Simulation summary

compound & symmetry & case & functional & remark & result & measured \\
\hline
3R-MoTe2 & R3m, no. 160 & - & HSE06 & - & computed maximum gap around the Fermi energy 1.185 eV; computed gap between the highest occupied and lowest unoccupied levels 1.185 eV & MoTe2 (P63/mmc): band gap 0.85 eV (ionic gate spectroscopy) \\
rhombohedral graphite (C) & R-3m, no. 166 & neutral O_i, 32 atoms per supercell & PBE0 & doubtful & computed maximum gap around the Fermi energy 1.399 eV & undoped C (phase not stated): band gap 5.47 eV (indirect) \\
trigonal LiNbO3 & - & Mo_Nb, 1 out of 8 & GGA-PBE & - & computed maximum gap around the Fermi energy 2.455 eV; computed gap between the highest occupied and lowest unoccupied levels 0.000 eV & undoped LiNbO3 (trigonal, R3c): band gap 4.2 eV (single crystal) \\
beta-Ga2O3 & C2/m, no. 12 & N_O (site 3 of 3), 1 out of 18 & GGA-PBE & - & computed maximum gap around the Fermi energy 1.326 eV; computed gap between the highest occupied and lowest unoccupied levels 1.326 eV & undoped Ga2O3 (C2/m): band gap 4.8 eV \\
MgCd2ZnO4 & P3m1 & Li substituting for Cd (site 1 of 2), 1 in 8 & HSE06 & - & computed maximum gap around the Fermi energy 1.644 eV; computed gap between the highest occupied and lowest unoccupied levels 0.000 eV & - \\
antiperovskite Y3TlC & Pm-3m, no. 221 & - & PBEsol0 & - & computed maximum gap around the Fermi energy 1.006 eV; computed gap between the highest occupied and lowest unoccupied levels 1.006 eV & - \\
orthorhombic ordered NaMgSb0.5As0.5 & Pmma, no. 51 & Te_Sb, 1 out of 4 & HSE06+D3(BJ) & - & computed maximum gap around the Fermi energy 1.613 eV; computed gap between the highest occupied and lowest unoccupied levels 0.000 eV & - \\
monoclinic ordered Ge0.75Si0.25O2 & C2, no. 5 & - & HSE06@PBE & - & computed maximum gap around the Fermi energy 5.819 eV; computed gap between the highest occupied and lowest unoccupied levels 5.819 eV & - \\
thortveitite (Sc2Si2O7) & C2/m, no. 12 & Hf_Sc, 1 out of 6 & LDA & doubtful & computed maximum gap around the Fermi energy 4.368 eV & - \\
rhombohedral CdSnO3 & R32, no. 155 & neutral V_O (4-fold site), 30 atoms per supercell & PBE0 & - & computed maximum gap around the Fermi energy 1.211 eV; computed gap between the highest occupied and lowest unoccupied levels 1.211 eV & undoped CdSnO3 (perovskite): band gap 3.0 eV \\
monoclinic ordered Ta1.5Nb0.5O5 & Pm, no. 6 & neutral Nb_Ta (site 3 of 3), 28 atoms per supercell & HSE06@PBE & - & computed maximum gap around the Fermi energy 3.678 eV; computed gap between the highest occupied and lowest unoccupied levels 3.678 eV & - \\
tetragonal LaCuOS & P4/nmm, no. 129 & Br_S, 1 out of 8 & r²SCAN & - & computed maximum gap around the Fermi energy 1.608 eV; computed gap between the highest occupied and lowest unoccupied levels 0.000 eV & undoped LaCuOS (ZrCuSiAs type, P4/nmm): band gap 3.1 eV \\
GeSb2Se4 & - & As_Se (site 4 of 4) in a sheet, 1 out of 16 & vdW-DF-C09 & - & computed maximum gap around the Fermi energy 0.417 eV; computed gap between the highest occupied and lowest unoccupied levels 0.000 eV & - \\
tetragonal ordered Sc0.75In0.25N & P4/mmm, no. 123 & O_N (next to 1 In and 5 Sc), 1 out of 16 & optB86b-vdW & - & computed maximum gap around the Fermi energy 0.381 eV; computed gap between the highest occupied and lowest unoccupied levels 0.000 eV & - \\
trigonal InGa5P5As & P3m1, no. 156 & - & HSE06 & - & computed maximum gap around the Fermi energy 1.614 eV; computed gap between the highest occupied and lowest unoccupied levels 1.614 eV & - \\
8H-SiC & P63mc, no. 186 & Al_Si (site 1 of 4), 12.5% Al-doped & MS2 & - & computed maximum gap around the Fermi energy 1.110 eV; computed gap between the highest occupied and lowest unoccupied levels 0.000 eV & undoped SiC (8H, P63mc): band gap 2.86 eV (indirect, exciton gap) \\